compound & space group & case & functional & remark & result & measured \\
\hline
ordered ZnS$_{0.6}$Se$_{0.4}$ & R3m & - & PET-MAD-S 1.6 (machine-learned potential) & - & mean atomic volume 21 A^3/atom & - \\
CuAu-ordered InGaP2 & P-4m2 & - & PBE & without LO-TO splitting & top zone-centre optical mode 326 cm^-1 & InGaP2 (alloy, F-43m): highest zone-centre phonon = 372 cm⁻¹ (infrared transmission) \\
NaIn & Pm$\bar{3}$m & - & PBE+D3(BJ) & - & N(E) within ~0.2 eV of E$_F$ 0.488 states/eV per atom; mean Fermi speed 10.66 10⁵ m/s & - \\
MgLa$_2$TiO$_6$ & P2$_1$/c & +3% equibiaxial strain in (001), other strain components zero & PBE & - & mean nearest-neighbor separation 2.108 Å; shortest Ti–X distance (X in the first shell) 1.993 Å; longest Ti bond length in the first coordination shell 2.036 Å & - \\
ordered Rb$_{0.5}$Li$_{0.5}$BiO$_3$ & R3 & - & MACE-MPA-0 (machine-learned potential) & - & E$_{form}$ -1.2 eV/atom & - \\
Ni$_2$Ge & P6$_3$/mmc & - & PBE & - & crystal density 8.795 g/cm3; mean nearest-neighbor separation 2.401 Å; unit-cell parameter a 4.030 Å; c 5.101 Å; mean bond length between the Ge site and its 11 nearest neighbours 2.546 Å & a = 3.95, c = 5.04 Å (NiAs type) \\
ZnCdO2 & P4/mmm & at 3 GPa & PBEsol & - & DOS at the Fermi level 0.051 states/eV per atom & - \\
CuTe & P6$_3$/mmc & - & LDA & - & B$_0$ 93 GPa & - \\
CaF2 & Fm-3m & - & LDA+U & - & mean atomic volume 13 A^3/atom & volume = 13.59 Å³/atom (diffraction) \\
tetragonal BiOI & P4/nmm & - & PBE+D3(BJ) & - & ε$_s$ 44 & - \\
InGaNSb & Pm & - & PET-OMat-S (machine-learned potential) & - & mean atomic volume 23 A^3/atom & - \\
ordered GaTe$_{0.25}$Se$_{0.25}$S$_{0.5}$ & P3m1 & +0.8% equibiaxial strain in (0001) & PBE+D3(BJ) & doubtful: the gap is so narrow that the bands may be inverted & hole effective mass m$_h$* harmonically averaged over directions 0.250 mₑ & - \\